DFT results

According to PBE, Ca₂TiSnO₆ (space group P4/mmm) (lattice fixed to that of Sr₂TiSnO₆) has a theoretical lowest direct band-gap energy E_dir of 2.425 eV.

According to WC, YScGa₂O₆ (space group P3̄m1) has a theoretical bandgap of 2.6 eV.

At the PBEsol level, InGaAlP3 (space group Imm2) (+3% biaxial strain in the (001) plane) shows a unit-cell parameter a of 4.065 Å, a b-axis lattice constant of 4.072 Å, a lattice parameter c of 16.29 Å, a density of 3.750 g/cm³, a ⟨d_NN⟩ of 2.422 Å and a smallest first-neighbour distance of gallium of 2.402 Å.

At the PBE level, PbBi₂SnO₆ (space group R32) (at p = 6 GPa) shows a cell volume per atom of 16 A^3/atom.

At the LDA level, AlB₅N₃P₃ (space group Amm2) (remark: doubtful: it includes the strain energy of another functional's geometry) shows an enthalpy of formation of -0.1 eV/atom.

According to MACE-MPA-0 (machine-learned potential), Mn₂Fe₂Co₁₀NiPd (space group I4/mmm) (biaxial ε_∥ = -1%, (001) plane) has an E(ε) − E(0) of 0.944 meV/atom and a mean in-plane stress (negative in compression) of -1.335 GPa.

According to rVV10, W2MoS6 (space group P3m1) has a minimum optical phonon frequency ω_min at the Γ point (imaginary modes negative) of 20.84 cm-1.

At the r2SCAN level, CsGaVO₄ (space group Imm2) shows a net magnetization of 0.0 Bohr magnetons per atom.

At the SevenNet-l3i5 (machine-learned potential) level, ordered W₀.₅Mo₀.₅O₃ (space group P4mm) (remark: without LO-TO splitting) shows a maximum zone-center phonon frequency (no LO-TO splitting) of 979 cm-1.

At the PBEsol level, ordered Hg₀.₂₅Zn₀.₇₅S (space group P4̄m2) (biaxial ε_∥ = -2.4%, (001) plane) shows a perpendicular strain ε_⊥ along the (001) normal of 2.986 %.

At the HSE06@PBE level, wurtzite MgTe shows a theoretical bandgap of 3.3 eV. In experiments on it, the band gap is 3.49 eV (β, wurtzite, direct).

According to PET-OMat-S (machine-learned potential), IrCo₇ (space group P6̄m2) (biaxial ε_∥ = -1.5%, (0001) plane) has an E(ε) − E(0) of 7.077 meV/atom and a mean in-plane stress (negative in compression) of -6.652 GPa.

At the rev-vdW-DF2 level, WPI (space group P6̄m2) shows a density of 9.294 g/cm³, a ⟨d_NN⟩ of 2.631 Å, a unit-cell parameter a of 3.375 Å, a lattice parameter c of 12.38 Å and a W-site bond length averaged over the 6 nearest neighbours of 2.631 Å.

According to MACE-MPA-0+D3(BJ) (machine-learned potential), Cs₃GaO₃ (space group C2/m) has an enthalpy of formation of -1.7 eV/atom.

At the PBEsol level, Sn₂GeTe₃ (space group P3̄m1) (biaxial ε_∥ = +2%, (0001) plane) shows a mean in-plane stress (negative in compression) of 0.842 GPa.

According to PBE, La2Cu2I (space group P-6m2) has an enthalpy of formation of -0.6 eV/atom.

At the RPBE level, RbLiBa₂Cl₆ (space group P4/mmm) (at p = 3 GPa) shows a cell volume per atom of 39 A^3/atom.

According to r2SCAN, CoNi2Cu (space group P-6m2) (on the lattice of CoAg2Cu) has an electronic density of states near the Fermi level (within about 0.2 eV) of 1.224 states/eV per atom, a Fermi velocity averaged over the Fermi surface of 3.066 10⁵ m/s, an electron spin polarization in an energy window around E_F of -72.45 % and a highest spin magnetic moment among all atomic sites of 2.159 μB.

At the PBE level, CdMgSn₂O₆ (space group R3) (ε_biax = +2.4% in the (112̄0) plane, all other strains zero) shows a m_e* of 0.21 m_0.

According to PBEsol, LaAu₂ (space group P6/mmm) has a cell volume per atom of 23 A^3/atom.

According to PBE+U, MgCo7O8 (space group Cm) has a net magnetization of 0.2 Bohr magnetons per atom.

At the r²SCAN+D3(BJ) level, AsScSe₂Te (space group R3m) shows a theoretical bandgap of 0.5 eV.

At the PBE+D3(BJ) level, a sheet of MgZnPI (uniaxial strain of +3% in the sheet plane, transverse to the shortest primitive vector) (remark: doubtful) shows an ionization energy of 3.2 eV.

According to LAK, BeNi (space group Pm3̄m) (biaxial ε_∥ = -1.6%, (001) plane) (remark: doubtful) has an E(ε) − E(0) of 1.968 meV/atom.

At the HSE03 level, LaBiFe₂O₆ (space group R3) (FM) shows a highest spin magnetic moment among all atomic sites of 4.238 μB.

According to LDA, TaNbVN₃ (space group P3m1) (uniaxial strain ε = +2% along [11̄00]) has a cell volume per atom of 10 A^3/atom.

At the PET-OMAD-S (machine-learned potential) level, ordered ZnS₀.₇₅Se₀.₂₅ (space group P3m1) (sheared by +3.6% between the [0001] and [11̄00] axes) shows an E(ε) − E(0) of 2.172 meV/atom and a stress in shear of 0.972 GPa.

At the LDA level, CrMo₂N₃ (space group P3̄m1) (lattice fixed to that of WMo₂N₃) (remark: doubtful) shows an electronic density of states near the Fermi level (within about 0.4 eV) of 0.663 states/eV per atom.

At the PET-MAD-S 1.6 (machine-learned potential) level, Cs₆ZnSnS₆ (space group Cm) (remark: without LO-TO splitting) shows a maximum zone-center phonon frequency (no LO-TO splitting) of 347 cm-1.

At the LDA (VWN) level, Mn2SeTe (space group P-6m2) (remark: doubtful) shows an electronic density of states near the Fermi level (within about 0.2 eV) of 0.160 states/eV per atom.

According to PBEsol, MgHg2CoO4 (space group Cm) has an electronic density of states near the Fermi level (within about 0.4 eV) of 0.432 states/eV per atom and a highest spin magnetic moment among all atomic sites of 2.235 μB.

According to r²SCAN+D3(BJ), CuGaO2 (space group I4mm) has a cell volume per atom of 13 A^3/atom. When CuGaO2 (R-3m) is measured, the volume is 11.32 Å³/atom (diffraction).